| Compound | Symmetry | System | Theory | Remark | V/N [Å3/atom] | observed |
|---|---|---|---|---|---|---|
| MgCd₂WO₆ | R3 | at 10 gigapascals | PBEsol | - | 11 | - |
| InAl₂PAs₂ | I4̄m2 | -2% axial strain in the [110] direction | r2SCAN | - | 24 | - |
| BaSr₃O₄ | Pm3̄m | at 8 gigapascals | MS-B86bl | - | 17 | - |
| Co2PdAl3 | P-3m1 | - | LDA | doubtful | 12 | - |
| Mg₂Ni₃As | R3̄m | - | LDA | - | 13 | - |
| LiTlInNbTe4 | I222 | - | r2SCAN | - | 33 | - |
| Ca₂Mg₂Ag₃AuZn₂ | C2 | - | r2SCAN | - | 21 | - |
| Ti₄GaC₂Se | P6̄m2 | - | HSE12 | - | 13 | - |
| Ag₂BiAsO₆ | C2 | +2.4% axial strain in the [100] direction | r2SCAN+SOC | - | 14 | - |
| HfZrTi₂As₂ | I4mm | at 10 gigapascals | rMS-RPBEl | - | 16 | - |
| Ti8CN | Fm-3m | - | vdW-DF-cx | - | 14 | - |
| ScO₂ | C2/m | - | optB88-vdW | - | 11 | - |
| NiSiO₃ | R3̄ | - | r2SCAN | - | 9 | - |
| YTaO4 | C2/m | - | PBEsol | - | 15 | YTaO4 (P2/c): volume 12.25 Å³/atom (diffraction) |
| CsCl-type VRu | - | - | LDA | - | 13 | volume 13.50 Å³/atom (diffraction) |
| BaTiRhP₂ | F222 | - | r2SCAN+SOC | - | 21 | - |
| Cd₂ZnSTe₂ | I4̄m2 | - | r2SCAN | - | 30 | - |
| Al₂Se₅ | C2/m | -3% axial strain in the [010] direction | r2SCAN+rVV10 | - | 25 | - |
| BaCa₂La | P4/mmm | - | r2SCAN | - | 47 | - |
| CaTi₂O₅ | Pmmn | - | WC | - | 13 | - |
| CdMg₄STe₄ | Imm2 | - | SG4 | - | 31 | - |
| CuSnCl₆ | R3̄ | - | PBEsol | - | 22 | - |
| IrAlCu₆ | P4/mmm | - | r2SCAN | - | 12 | - |
| Pb₅Se₄Te | R3̄m | - | GFN1-xTB (tight binding) | - | 27 | - |